r2SCAN0 run on Ag8Bi7TiF32 (space group I4/mmm) finished: formation energy per atom = -2.25 eV atom⁻¹
r2SCAN+U run on PrMn2O5 (space group Pbam) finished: formation energy per atom = -2.60 eV atom⁻¹
DFT (r2SCAN) run on La4HfN5 (space group I4) finished: formation energy per atom = -1.61 eV atom⁻¹
DFT (r2SCAN) run on alpha-tungsten hemicarbide (space group P-3m1) finished: formation energy per atom = 0.07 eV atom⁻¹ [measured: formation enthalpy -26.4 kJ/mol (298 K)]
hybrid DFT (HSE06) run on Li3Ta7O19 (space group P63/m) finished: formation energy per atom = -2.81 eV atom⁻¹
DFT (r2SCAN) run on HP-Bi2O3 (space group P31c) finished: formation energy per atom = -1.25 eV atom⁻¹ [measured: Bi2O3 (P21/c): formation enthalpy -577 kJ/mol (298 K)]
DFT (r2SCAN) run on Ti3Ru2 (space group P4/mmm) finished: formation energy per atom = -0.66 eV atom⁻¹
DFT (r2SCAN) run on Sr4CaO5 (space group C2/m) finished: formation energy per atom = -3.00 eV atom⁻¹
DFT (r2SCAN) run on Pd48BeP15 (space group Cm) finished: formation energy per atom = -0.51 eV atom⁻¹
DFT (r2SCAN) run on ScInSn (space group I41/amd) finished: formation energy per atom = -0.47 eV atom⁻¹
DFT (r2SCAN) run on Ba15Ti24SnO64 (space group Cm) finished: formation energy per atom = -3.30 eV atom⁻¹
DFT (r2SCAN) run on Nb4SnC3 (space group P63/mmc) finished: formation energy per atom = -0.58 eV atom⁻¹
DFT (r2SCAN) run on IrZn3 (space group Pm-3m) finished: formation energy per atom = -0.23 eV atom⁻¹
r2SCAN+rVV10 run on NiPdGa (space group Pnma) finished: formation energy per atom = -0.46 eV atom⁻¹
r2SCAN+rVV10 run on CaZrO3 (calcium zirconium trioxide) (space group Cmcm) finished: formation energy per atom = -3.61 eV atom⁻¹ [measured: CaZrO3 (Pnma): formation enthalpy -3.662 eV/atom (298 K, Kubaschewski's thermochemical tables)]
DFT (r2SCAN) run on Lu2ScNiC4 (space group Immm) finished: formation energy per atom = -0.44 eV atom⁻¹
DFT (r2SCAN) run on AgTaWO6 (space group Ima2) finished: formation energy per atom = -2.24 eV atom⁻¹
r2SCAN+rVV10 run on CaCd2ZnTe4 (space group I-4) finished: formation energy per atom = -0.75 eV atom⁻¹
DFT (r2SCAN) run on Tb5Ge3C (space group P63/mcm) finished: formation energy per atom = -0.86 eV atom⁻¹
DFT (r2SCAN) run on Dy2Ni2Cu (space group Immm) finished: formation energy per atom = -0.39 eV atom⁻¹
r2SCAN+D4 run on Au2O(SeO3)2 (space group Pba2) finished: formation energy per atom = -0.50 eV atom⁻¹
hybrid DFT (HSE06) run on TiSn4O10 (space group P-421m) finished: formation energy per atom = -1.97 eV atom⁻¹
r2SCAN+rVV10 run on Sr8Bi5Br (space group I-4) finished: formation energy per atom = -1.29 eV atom⁻¹
DFT (r2SCAN) run on ScZr4N5 (space group C2/m) finished: formation energy per atom = -2.00 eV atom⁻¹
DFT (r2SCAN) run on Mg2FeIr5B2 (space group P4/mbm) finished: formation energy per atom = -0.49 eV atom⁻¹
r2SCAN+rVV10 run on NaAgTe (space group F-43m), no spin finished: formation energy per atom = -0.58 eV atom⁻¹
r2SCAN+rVV10 run on LaGaTe2 (space group R-3m) finished: formation energy per atom = -1.13 eV atom⁻¹
DFT (r2SCAN) run on L12 Fe3Ge finished: formation energy per atom = -0.08 eV atom⁻¹
r2SCAN+rVV10 run on ZrP2 (zirconium diphosphide) (space group Pnma) finished: formation energy per atom = -1.11 eV atom⁻¹
DFT (r2SCAN) run on Ti3MoGa2 (space group Cmmm) finished: formation energy per atom = -0.49 eV atom⁻¹
DFT (r2SCAN) run on Cs3Sr2Br7 (space group I4/mmm) finished: formation energy per atom = -2.23 eV atom⁻¹
DFT (r2SCAN) run on V4Al5 (space group Fmmm) finished: formation energy per atom = -0.25 eV atom⁻¹